Computed values

monoclinic LuHOSe(010) surface in P21/m, t_film = 5.8 Å / AM05 / ionization potential (IP) 4.51 eV
triclinic ordered In0.125Ga0.625Al0.25Sb in P1, point defect In(Al)^{0} (site 1 of 2), relative to the pure elements, supercell of 32 atoms / PBEsol / energy of formation 0.24 eV
rutile tin dioxide in P42/mnm / rSCAN / calculated largest eigenvalue gap in the neighborhood of the Fermi level 1.763 eV / calculated E_gap (HOMO-LUMO) 1.763 eV [observed: band gap 3.5 eV (approximate)]
Ni13Au3 in Amm2, Pt substituting for Au (next to 2 Au and 10 Ni), 1 in 6 / TM (remark: doubtful: the average over energy may be far from the value at the Fermi level itself, and can even change the other way) / spin polarization near the Fermi level -68.76 %
monoclinic Pt2Pd2Ni5(100) surface in C2/m, t_film = 20.8 Å / HISS / work function 4.50 eV
triclinic ordered MgPbTe0.25S0.75Se in P1 / HSE06 / mean interatomic distance between tellurium and its 6 nearest neighbouring atoms 3.039 Å
tetragonal CsKPdH4 in I-4m2, point defect V(H)^{0}, 56-atom supercell / EV93 / total spin magnetic moment of the cell 1.006 μ_B / largest local spin magnetic moment μ_spin 0.344 μ_B
tetragonal LuMn2Ge2 in I4/mmm / PBEsol / density of states within about 0.2 eV of the Fermi energy 0.547 states/eV per atom / spin polarization near the Fermi level -21.62 % / largest local spin magnetic moment μ_spin 1.980 μ_B [observed: ordered moment 2.32 μB (polycrystal, for Mn, 2 K, neutron powder diffraction)]
trigonal ordered K0.5Na0.5CuTe in P-3m1 / PBEsol / Debye temperature from elastic constants 232.1 K
AsS2 in P21, Ga substituting for S (site 3 of 8), 1 in 16 / PET-OMat-S (machine-learned potential) (remark: doubtful: it includes the strain energy of another functional's geometry) / substitution energy 0.33 eV
rhombohedral Ba2AuO2Br(11-20) surface in R-3m, t_film = 6.4 Å / PBEsol / electron affinity χ 1.73 eV
rhombohedral Hf2ZrC2 in R-3m, point defect N(C), site fraction 1/14 / r2SCAN / density of states within about 0.4 eV of the Fermi energy 0.457 states/eV per atom
monoclinic ScInS3 in P21/m, free-standing 2D crystal, 1 monolayer / LDA / electron affinity χ 4.75 eV
Tl4InI5, slab model of the (010) surface, thickness ≈ 10 Å, Ag substituted for the outermost In / HSE06 / electron affinity χ 2.81 eV
monoclinic Pt3Pd7(100) surface in C2/m, t_film = 20.6 Å / LDA / work function 5.24 eV
monoclinic TiSi3O8 in C2, point defect V(O)^{0} (site 1 of 4), relative to the pure elements, supercell of 24 atoms / PBEsol / energy of formation 5.25 eV
cubic Ti6Sn2O in Fm-3m, point defect V(O)^{0}, 36-atom supercell / r2SCAN / avg. 1NN radial relaxation around the defect (+ outward, − inward) -0.029 Å / maximum change in position of a host atom 0.030 Å
monoclinic MnFeCo3Ni3 in C2/m / r2SCAN (remark: doubtful) / volume per atom 11.2 Å^3/atom
CaMg4Ag2 in P42/mnm, (001) surface, 4.5 Å film / r2SCAN (remark: doubtful) / density of states within about 0.2 eV of the Fermi energy 0.470 states/eV per atom
tetragonal ZrTiNbN3(110) surface in I4mm, t_film = 6.6 Å / r2SCAN / mean nearest-neighbour distance 2.106 Å / film thickness t from the outermost nuclear positions 4.676 Å / minimum nearest-neighbour distance 1.992 Å
Cu4O3 in I41/amd, Cd substituting for Cu (4-fold site), 1 in 16 / r2SCAN / substitution energy -0.42 eV
USb in Fm-3m / PBEsol / E_f 0.02 eV per atom [observed: formation enthalpy -139 kJ/mol (298.15 K, direct reaction calorimetry)]
cubic Ir2Si(311) surface in Fm-3m, t_film = 11.8 Å / HSE06 (remark: doubtful: it includes the strain energy of another functional's geometry) / specific surface energy 2.51 J m⁻²
monoclinic ordered Ba0.2Sr0.8O(010) surface in C2/m, t_film = 3.7 Å / r2SCAN / specific surface energy 0.89 J m⁻²
tetragonal YSc2Rh3 in P4/mmm, point defect Au(Rh) (13-fold site), site fraction 1/12 / PET-OMAD-S (machine-learned potential) / substitution energy 0.34 eV
tetragonal MoIr(110) surface in P4/mmm, t_film = 3.9 Å / HSE06 / calculated band gap Eg 0.00 eV [observed: bulk MoIr (Pmma): band gap 0 eV (a metal, no gap)]
Cs3RbCd2Pb2 in Pm / r2SCAN / E_f -0.28 eV per atom
cubic Ir4InSe8 in F-43m / MS-PBEl / density of states within about 0.4 eV of the Fermi energy 0.506 states/eV per atom
Ga3BP4 in P-4m2, Hg substituting for Ga (site 2 of 2), 1 in 12 / PBEsol+D3(BJ) (remark: doubtful) / total spin magnetic moment of the cell 0.000 μ_B / largest local spin magnetic moment μ_spin 0.000 μ_B
tetragonal Ta5AlSi2 in I4/mcm, point defect Ge(Si), 25% Ge doping / PBEsol / density of states within about 0.4 eV of the Fermi energy 0.296 states/eV per atom
ordered Zr0.5Ti0.5SeTe, point defect Ti(Te)^{0} in a sheet, relative to the pure elements, supercell of 36 atoms / LDA (remark: doubtful: it includes the strain energy of another functional's geometry) / energy of formation 2.03 eV
cubic Fr2WF6 in Fm-3m, point defect Sb(W), site fraction 1/4 / r2SCAN / a-axis lattice constant 9.350 Å / average nearest-neighbor distance at the 6-coordinate dopant site 2.191 Å / relative change in mean atomic volume 2.700 %